First-principles data

DFT (PBE) gives a nanosheet of Cr2I3Br3 a magnetization M of 0.75 Bohr magnetons per atom.
rVV10 predicts that CdI2-type MgI2 (P-3m1) has a volume per atom of 34.6 Å^3/atom. Experiment gives MgI2 (P-3m1) a volume of 34.18 Å³/atom (150 K, diffraction).
DFT (PBE) predicts that monoclinic TaTe2 (C2/m) (remark: doubtful: it includes the strain energy of another functional's geometry) has a formation energy from the elements of -0.31 eV per atom.
PET-OMat-S (machine-learned potential) gives tetragonal HfCo2Si (P4/mmm) a volume per atom of 12.9 Å^3/atom.
DFT (PBEsol) gives a (110)-cut slab of Li (around 11 angstroms thick, outermost lithium swapped out for magnesium) an average nearest-neighbour interatomic distance of 3.022 Å, a thickness between the outermost atoms of 9.041 Å and a nearest-neighbor distance between a substituted site and the rest of the film of 3.012 Å.
DFT (PBE) gives Heusler Ru2FeSn a magnetization M of 1.03 Bohr magnetons per atom. Experiment gives it a saturation moment per atom of 0.825 μB (Heusler, 77 K, in a field of 7 kOe).
DFT (PBE) predicts that C54 TiSi2 has a volume per atom of 14.2 Å^3/atom. Measurements on TiSi2 (Fddd) find a volume of 14.14 Å³/atom (diffraction).
DFT (PBE) gives the (100) surface of NbCrN (P4/nmm) (4.5 Å film) (remark: doubtful) an electronic density of states near the Fermi level (within about 0.2 eV) of 0.853 states/eV per atom.
DFT (PBE) gives the (110) surface of Zr2PtZn (P4mm) (4.7 Å film) (remark: doubtful: it includes the strain energy of another functional's geometry) a surface formation energy of 1.33 J/m2.
HSE06@PBE predicts that a nanosheet of hexagonal InTe (P63/mmc) (N = 3 layers) has a computed E_g (direct) of 1.296 eV. Experiment gives InTe (P63/mmc) a band gap of 2.1 eV (film, 1 layer, scanning tunnelling spectroscopy).
PBE+D3(BJ) predicts that a nanosheet of monoclinic In3GaSe3S (Pm) (1L nanosheet) (remark: doubtful) has a hole eff. mass (directional harmonic avg.) of 7.489 m₀.
DFT (PBE) predicts that the (100) facet of tetragonal IrPd2NiGe2 (P4/nmm) (film thickness 7.4 Å) has an electronic density of states near the Fermi level (within about 0.2 eV) of 0.519 states/eV per atom.
PBE0@PBE gives orthorhombic ZnCd2S3 (Cmc21) a computed electronic band gap of 3.19 eV.
DFT (PBEsol) predicts that the (001) facet of monoclinic HfSnO4 (P21/c) (film thickness 8.1 Å) has a conduction band minimum below the vacuum level of 4.44 eV.
SevenNet-0 (machine-learned potential) predicts that rhombohedral Cs2FI (R-3m) has a volume per atom of 42.1 Å^3/atom.
RPBE+D3+U predicts that the (010) surface of MgZn3O4 (Cm) (4.9 Å film) (remark: doubtful: it includes the strain energy of another functional's geometry) has a surface formation energy of 1.41 J/m2.